Calculated properties

TaPtGa (F-43m) / SCAN / theoretical band gap Eg: 1.33 eV
Al3NAs2 (I-4m2, no. 119), external pressure of 8 GPa / HSE06 / theoretical band gap Eg: 1.21 eV
GaO (P63mc) / HSE06 / theoretical band gap Eg: 0.00 eV
SiSeS (P2/m, no. 10) / DD-RSH-CAM / theoretical band gap Eg: 1.40 eV
Rb2MgGeTe4 (I-42m, no. 121) / HSE06 / theoretical band gap Eg: 1.62 eV
nine-layer rhombohedral barium ruthenate, -1.6% [0001] uniaxial strain / HSE06 / theoretical band gap Eg: 0.00 eV
Nb3C2 (R3m, no. 160) / HSE06 / theoretical band gap Eg: 0.00 eV
RbCsMgCl4 (I4mm, no. 107) / r2SCAN / theoretical band gap Eg: 5.62 eV
TiRhAu (C2/c, no. 15) / SG4 / theoretical band gap Eg: 0.00 eV
CsMgCl3 (cesium magnesium chloride) (Pm-3m, no. 221), lattice fixed to that of CsCdCl3 / HSE06 / theoretical band gap Eg: 4.84 eV; vs experiment: unstrained CsMgCl3 (P63/mmc): band gap 8.5 eV
MnPtNi4 (Cmmm, no. 65), +0.75% [100] uniaxial strain / HSE12s / theoretical band gap Eg: 0.00 eV
NH4At (Imm2, no. 44), (001) biaxial strain, ε∥ = +2%, ε⊥ = 0 / PBEsol / theoretical band gap Eg: 2.91 eV
Ca2PdPtGe6 (Amm2, no. 38) / HSEsol / theoretical band gap Eg: 0.00 eV
Pt2Pd2Zn (Immm, no. 71) / HSE12 / theoretical band gap Eg: 0.00 eV
Er2BiN2 (I4/mmm, no. 139) / HSE06 / theoretical band gap Eg: 0.00 eV
K2PdCl4 (potassium tetrachloropalladate(II)) (P4/mmm, no. 123) / HSE06 / theoretical band gap Eg: 2.99 eV; vs experiment: optical gap 1.83 eV (single crystal, 8 K, optical absorption)
InSe (indium monoselenide) (Pnnm, no. 58), lattice fixed to that of InS / HSE06 / theoretical band gap Eg: 1.74 eV; vs experiment: unstrained InSe (hexagonal): band gap 1.32 eV (30 K)
LiCaScF6 (P3) / DD-RSH-CAM / theoretical band gap Eg: 13.33 eV
Ti4N (Pm-3m) / OFR2 / theoretical band gap Eg: 0.00 eV
AgAsCO (P21/m) / DSH / theoretical band gap Eg: 2.86 eV
Ti6AuTe2 (P-62m) / LDA / theoretical band gap Eg: 0.00 eV
RuAsTe (P21/c, no. 14) / RS-DDH / theoretical band gap Eg: 1.34 eV
CaMgBiCl (R-3m, no. 166) / LDA / theoretical band gap Eg: 1.23 eV
ordered Sn0.125Si0.875 (P-4m2, no. 115), (001)-plane biaxial strain: -0.5% / rVV10 / theoretical band gap Eg: 0.35 eV